Calculated properties

hcp Mg, under uniaxial strain of +2.25% in the [112̄0] direction, other dimensions fixed; DFT (PBEsol) (remark: without LO-TO splitting); top zone-centre optical mode: 250 cm^-1 [experiment: unstrained Mg (hcp, P63/mmc): highest zone-centre phonon = 7.23 THz (290 K, Γ3+ mode, from force-constant fit to measured phonon data)]
A15 Mo₃Pt (space group Pm3̄n, no. 223), (111)-plane biaxial strain: +2%; EAM (force field); cell volume per atom: 16 Å3/atom [experiment: unstrained Mo3Pt (Pm-3n): volume = 15.50 Å³/atom (diffraction)]